DFT results

r²SCAN run on CsCuS4 (cesium copper sulfide) [No. 19] finished: average volume per atom = 26.8 Å³/atom; vs measured: volume 25.62 Å³/atom (diffraction)
RPBE run on PbPtTe [P213], (100) surface, slab: large finished: ΔE_OH* (RPBE) = 0.35 eV, ΔE_OOH* (RPBE) = 3.94 eV, ΔE_OH* − ΔE_OOH* calculated with RPBE = -3.598 eV
r²SCAN run on TlZnAsO4 [No. 4] finished: net spin moment = 0.00 μ_B/atom
r²SCAN, against HSE06's band edges run on Li3La2(BO3)3 [No. 14], H(i) finished: donor energy level below the bottom of the conduction band = 2.84 eV, depth ΔE of the deepest defect level from the closer of Ec and Ev = 2.84 eV, acceptor CTL w.r.t. VBM = 3.85 eV, defect formation energy of the +1 hydrogen interstitial at the valence band edge with respect to gaseous H2 = -1.85 eV
r²SCAN run on intermetallic V2WCr [No. 71] finished: bulk elastic modulus = 245 GPa
r²SCAN with spin-orbit coupling, by independent particles and with the shift to HSE06's gap run on BiZn2VO6 (bismuth zinc vanadium oxide) [No. 2], gap: HSE06, wavelength: 589, thickness: 500 finished: polarization anisotropy of the absorption onset with spin-orbit coupling = 0.05 eV, absorption coefficient α at λ = 589 nm (SOC included) = 0 per μm, maximum theoretical photovoltaic efficiency of a 500 nm thick absorber layer including spin-orbit coupling = 0.0 %, high-frequency dielectric constant in the independent-particle approximation with spin-orbit coupling = 4.61, Abbe number with SOC = 21.2
r²SCAN+rVV10 run on B2 TiCo [No. 221] finished: average volume per atom = 13.2 Å³/atom
HSE run on Ga27Sb26N [P1] finished: computed bandgap = 0.29 eV
r²SCAN run on Be2PbSnP4 (beryllium lead tin phosphide) [No. 82] finished: average volume per atom = 20.4 Å³/atom
the study of a defect (r²SCAN+rVV10, against HSE06's band edges) run on hexagonal GeSb4Te7, Sc(i) finished: defect formation energy at mid-gap under the most favorable growth conditions = 1.95 eV, energy to form the interstitial from its elemental reservoir at a mid-gap Fermi level = -1.44 eV
r²SCAN run on ScZrS2 [R-3m], no spin finished: formation energy per atom = -1.84 eV/atom
r²SCAN run on Ag8ScAl7O16 (silver scandium aluminum oxide) [No. 1] finished: average volume per atom = 13.0 Å³/atom
r²SCAN run on intermetallic Pd2AgBi [No. 225] finished: modulus of rigidity (G) = 24 GPa, Young modulus = 68 GPa
the study of a defect (r²SCAN, against HSE06's band edges) run on brownmillerite Sr2In2O5, Ag(In) finished: defect formation energy at mid-gap under the most favorable growth conditions = 1.22 eV
RPA on RPBE's orbitals, for r²SCAN+rVV10's lowest face run on zinc-blende ZnTe finished: surface energy γ (RPA) = 0.39 J m-2
r²SCAN+rVV10 run on Ca2ScPt7As3 [I-4m2], (105) surface finished: surface energy = 1.52 J m-2
r²SCAN+rVV10 run on ZnAl(HAsO4)(AsO4)·2H2O [No. 4], non-spin-polarized finished: formation energy per atom = -1.56 eV/atom
r²SCAN run on intermetallic CaNiIn2 [No. 63] finished: average volume per atom = 21.3 Å³/atom
r²SCAN run on CuGe53 [F-43m] finished: formation energy per atom = 0.03 eV/atom
r²SCAN run on BaAl4Se7 (barium aluminum selenide) [No. 31] finished: formation energy per atom = -1.30 eV/atom
r²SCAN run on intermetallic GdCd3 [No. 194] finished: modulus of rigidity (G) = 18 GPa, Young modulus = 49 GPa
r²SCAN run on CaPd4Si2 [P42/mnm], (221) surface finished: surface energy = 1.35 J m-2
r²SCAN run on intermetallic BaZnBi2 (101) [No. 139] finished: surface energy = 0.42 J m-2
HSE run on Y11WF36 (yttrium tungsten fluoride) [No. 1] finished: computed bandgap = 3.91 eV
r²SCAN+rVV10 run on CdSnP2 chalcopyrite (110) (remark: about 0.5 eV less on a face of like energy) finished: electron affinity at the semilocal level = 4.54 eV, semilocal IP = 5.36 eV; vs measured: CdSnP2 (chalcopyrite, I-42d): electron affinity 4.41 eV
r²SCAN run on intermetallic Sc16HfCo24Ir7 (110) [No. 12] finished: surface energy = 2.15 J m-2
r²SCAN+rVV10 run on HgCdO2 (mercury cadmium oxide) [No. 12] finished: bulk elastic modulus = 69 GPa
r²SCAN+U+rVV10 run on Ni7TiO16 [P-3m1], (10-13) surface, no spin finished: surface energy = 1.09 J m-2
r²SCAN run on Ta2Ni3 [I4/mmm], (001) surface finished: surface energy = 2.55 J m-2
a fit to the RPA's screening (on r²SCAN's bands) run on CaZrGeO5 [No. 2] finished: range-separation parameter μ = 1.39 Å⁻¹
HSE run on Mg2CdS3 (magnesium cadmium sulfide) [No. 36] finished: computed bandgap = 3.69 eV
r²SCAN run on Cu2HgIn2S5 [C2221] finished: density = 5.39 g/cm³, E_hull (compound itself excluded from the hull) = 7 meV per atom, energy of cohesion = 3.32 eV/atom